DFT results

[PET-OMAD-S (machine-learned potential)] Si5Ge (P3m1): minimum optical phonon frequency ω_min at the Γ point (imaginary modes negative) = 77.31 cm⁻¹
[SevenNet-0 (machine-learned potential)] AlGa2La4 (R-3m): compression modulus = 37 GPa
[r²SCAN+rVV10] strontium monoaluminate (Pnma), at a pressure of 2.5 GPa: computed bandgap energy = 5.2 eV [measured: SrAl2O4 (P21) at ambient pressure: band gap 6.5 eV]
[HSE06 hybrid DFT] Al4CuTa (P4/mmm): computed bandgap energy = 0.0 eV
[SG4] Li4Cu3Au (P4/mmm): formation energy = -0.1 eV atom⁻¹
[r2SCAN meta-GGA] NbTiK2O6 (Fm-3m): formation energy = -2.6 eV atom⁻¹
[HSE06 hybrid DFT] ordered Sn0.6Si0.3Ge0.1 (R3m): computed bandgap energy = 0.2 eV
[r2SCAN meta-GGA] MgCu2GeTe4 (I-42m), at 8 GPa: ΔV/V = -11.35 %
[DD-PBE0] ordered Al0.5Ga0.5S (Cm): computed lowest direct bandgap = 2.999 eV
[MVS] TlYK2I6 (R3): effective mass of electrons = 0.96 mₑ
[GGA-PBEsol] Ca3GeO (Imma): minimum optical phonon frequency ω_min at the Γ point (imaginary modes negative) = 14.53 cm⁻¹
[r²SCAN0] VCdBr4 (C2/m): computed bandgap energy = 4.2 eV
[GGA-PBEsol] ordered NiGa0.5Al0.5 (P63/mmc): phonon-induced electrical resistivity parallel to the basal plane at room temperature = 5.719 uOhm cm, 300 K lattice-scattering resistivity along c = 10.42 uOhm cm, e-ph coupling constant = 0.216, electron mean free path (EMFP) at room temperature = 13.84 nm
[GGA-PBEsol] Co3AlGe2 (P6/mmm): mean atomic volume = 13 Å³ per atom
[r2SCAN meta-GGA] Zr3Mg (I4/mmm), +1.5% biaxial strain parallel to (001), zero out-of-plane strain (remark: doubtful): mean magnitude of the group velocity on the Fermi surface = 2.334 10⁵ m/s
[HSE06 hybrid DFT] W2NiCoSb4 (P-3m1): formation energy = 0.2 eV atom⁻¹
[mBEEF] SrPdBr6 (R-3m): hole effective mass m_h* harmonically averaged over directions = 2.482 mₑ
[r2SCAN meta-GGA] Fr2NbSeI4Cl (I4mm): formation energy = -1.4 eV atom⁻¹
[MACE-MPA-0+D3(BJ) (machine-learned potential)] ThCu2Br6 (P-31m) (remark: without LO-TO splitting): ω_max(Γ) = 182 cm⁻¹
[r2SCAN meta-GGA] Ag4SiGeTe6 (Cm): crystal density = 5.798 g/cc, average nearest-neighbor distance = 2.624 angstrom, unit-cell edge length a = 7.774 angstrom, unit-cell parameter b = 13.16 angstrom, c-axis lattice parameter = 7.772 angstrom, ∠(a, c) of the conventional cell = 110.8 deg
[GGA-PBEsol] Cd6S5Te (Cm): compression modulus = 56 GPa
[HSE06 hybrid DFT] AlPdCaSi2 (I-4m2), (100) biaxial strain, ε = +2.4%: mean atomic volume = 18 Å³ per atom
[SevenNet-0 (machine-learned potential)] Cu2LuLaO2Se2 (P4mm): minimum optical phonon frequency ω_min at the Γ point (imaginary modes negative) = 39.71 cm⁻¹
[PET-MAD-S 1.6 (machine-learned potential)] PbNa2GeTeSe3 (Cm): formation energy = -0.8 eV atom⁻¹